Compound  Symmetry  Functional  Remark  Result  experiment
ZrSSe  Pnma  HSE06  -  calculated electronic band gap 1.52 eV  ZrSSe (alloy, P-3m1): band gap = 1.32 eV (optical absorption)
CaAu2Zn5  Immm  PBEsol  -  average DOS within approximately ±0.4 eV of the Fermi level 0.385 states/eV per atom  -
monoclinic Hf6C5O  C2/m, monoclinic  PBEsol  without LO-TO splitting  ω_max(Γ) 686 cm-1  -
zircon-type lutetium orthovanadate  -  PBEsol+DMFT  -  largest persistent d-electron local moment in the paramagnet 0.052 μB; maximum instantaneous local moment of a d shell 1.476 μB  -